Calculated properties

Fe4HfSi3 (P4/mmm, no. 123), ε_biax = -3% in the (001) plane, all other strains zero / r2SCAN / lowest optical-branch frequency at the BZ center (negative for an imaginary mode) 197.5 cm⁻¹
zinc-blende ZnS, +1.6% (110) biaxial strain / PET-MAD-S 1.6 (machine-learned potential) / V/N 20.0 Å^3/atom [experiment: unstrained ZnS (F-43m): volume = 19.09 Å³/atom (diffraction)]
TaPd (P4/nmm, no. 129), uniaxially strained by +1.6% along [100] / SCAN / V/N 16.2 Å^3/atom
Co2NiIn3 (C2/m, no. 12) / r2SCAN / θD from the mean sound velocity 282.0 K
SnBi2Se2Te2 (R3m), -1.6% biaxial strain in the (0001) plane / optB86b-vdW / strain energy per atom 3.476 meV per atom / average in-plane stress (tensile positive) -1.105 GPa
AgCuHgGeTe4 (I-4, no. 82) / HSEsol (remark: doubtful: the gap is so narrow that the bands may be inverted) / direction-averaged hole mass mh (harmonic mean) 0.080 mₑ
famatinite (Cu3SbS4), +2.4% (100) biaxial strain / HSE06 (remark: doubtful) / calculated bandgap 0.72 eV [experiment: unstrained Cu3SbS4 (famatinite, I-42m): band gap = 0.74 eV (298 K)]
cadmium selenate (Pmn21, no. 31) / CAM-B3LYP / calculated direct band gap 7.454 eV
Sn5PbSi4Ge2 (P1, no. 1) / r2SCAN / highest zone-center phonon frequency of the computed cell 380.4 cm⁻¹ / ΔH_mix relative to Sn3Si2Ge (Imm2) and Pb3Si2Ge (Imm2) 7.669 meV per atom
NaBe4As3 (P4/mmm, no. 123) / r2SCAN / direction-averaged hole mass mh (harmonic mean) 0.300 mₑ
GaAlN2 (Cm), +1.5% uniaxial strain along [100] / PBEsol / V/N 11.0 Å^3/atom
GaPS2Se2 (P1, no. 1) / HSE06 / calculated bandgap 2.89 eV